First-principles data

r2SCAN run on eta-Fe5Si3, (10-10) slab finished: WF = 4.88 eV
r2SCAN run on TaZn2 (P63/mmc) finished: bulk modulus = 168 GPa
RPBE run on Ag3Bi2Cs3 (R-3m), (0001) slab (remark: on (0001), next to Ag, Bi and Cs) finished: RPBE dissociative adsorption energy of H2 (adjacent fragments) = 1.55 eV
BEEF-vdW run on Ga2Hf5N3 (R-3m), compare: mixture finished: formation energy calculated with the BEEF-vdW functional = -1.150 eV atom⁻¹, Bayesian error estimate for the energy of formation (BEEF-vdW) = 0.145 eV atom⁻¹, ensemble error estimate for the energy with respect to the mixture of competing phases = 14 meV atom⁻¹, fraction of the ensemble in which it is lower in energy than the mixture of competing phases = 16 %
r2SCAN run on chalcopyrite P2SiZn (I-42d) finished: calculated Eg (direct) = 1.55 eV; vs experiment: smallest direct gap 3.03 eV (80 K, thermoreflection)
HSE06 run on Tl2HgSnSe4 (I-42m) finished: calculated Eg (direct) = 1.13 eV; vs experiment: band gap 1.26 eV
r2SCAN run on Y17Bi6SbO36 (P1), (001) surface (remark: may be polar) finished: E_surf = 1.07 J m⁻²
PBEsol run on GaGe3HfSc (Amm2) finished: bulk modulus = 104 GPa
HSE06 run on Rb2Pb2Te3 (Pnma) finished: calculated Eg (direct) = 1.67 eV, calculated E_gap with SO coupling = 1.11 eV
r2SCAN run on Os2Si (Pnma) finished: volume per atom = 13.3 Å³/atom
r²SCAN+rVV10 run on C2NbV3 (Imma) finished: volume per atom = 11.8 Å³/atom
r2SCAN run on Cu4Ga (I4/m) finished: ΔEf = -0.08 eV atom⁻¹